Calculated properties

Q: What does GGA-PBE give for Ti2NbN3 (space group P-3m1)?
A: The density of states within about 0.4 eV of the Fermi level is 0.440 states/eV per atom.

Q: What does GGA-PBE give for a (110)-oriented surface of zinc-blende GaSb (space group F-43m) (8.8 Å film)?
A: The ionization energy is 4.53 eV.
In experiments on it, the ionisation energy is 4.91 eV ((110) face).